{"formula": "strontium magnesium selenide SrMgSe2", "sg": "#166", "xc": "PET-OMat-S+D3(BJ) (machine-learned potential)", "lowest optical phonon at the zone centre (negative if imaginary) [cm⁻¹]": 118.9}
{"formula": "intermetallic Ti2PdZn", "sg": "#123", "xc": "PBEsol", "density of states within about 0.2 eV of the Fermi level [states/eV per atom]": 1.043, "mean Fermi velocity [10⁵ m/s]": 2.732}
{"formula": "titanium tin niobium sulfide TiSnNbS6", "sg": "#156", "case": "uniaxial [11-20] strain of -2%", "xc": "PBE+D3(BJ)", "lattice constant a [Å]": 3.453, "lattice constant c [Å]": 17.12, "density [g/cm³]": 4.297, "mean distance to the nearest neighbour [Å]": 2.474, "shortest distance from Sn to its first shell of neighbours [Å]": 2.516, "longest distance from Sn to its first shell of neighbours [Å]": 2.533}
{"formula": "platinum palladium lead germanide Pt5Pd3Pb2Ge2", "sg": "#25", "case": "external pressure of 4.5 GPa", "xc": "AM05", "density of states within about 0.4 eV of the Fermi level [states/eV per atom]": 0.400}
{"formula": "BrCl3Li4", "sg": "#12", "case": "-1.5% biaxial strain parallel to (001)", "xc": "PBEsol", "lattice constant a [Å]": 11.89, "lattice constant b [Å]": 3.589, "lattice constant c [Å]": 6.375, "density [g/cm³]": 2.650, "mean distance to the nearest neighbour [Å]": 2.510, "shortest distance from Br to its first shell of neighbours [Å]": 2.617}
{"formula": "cubic BaO3Zr", "case": "external pressure of 6 GPa", "xc": "PBE", "volume [Å³ per atom]": 14.6, "measured": "BaO3Zr (Pm-3m) at ambient pressure: volume = 14.73 Å³/atom (diffraction)"}
{"formula": "lithium bismuth oxide LiBiO3", "sg": "#167", "xc": "SevenNet-0 (machine-learned potential)", "remark": "without LO-TO splitting", "highest zone-center phonon [cm⁻¹]": 573}
{"formula": "lithium niobium selenide Li2NbSe2", "sg": "#115", "xc": "r2SCAN", "volume [Å³ per atom]": 20.5}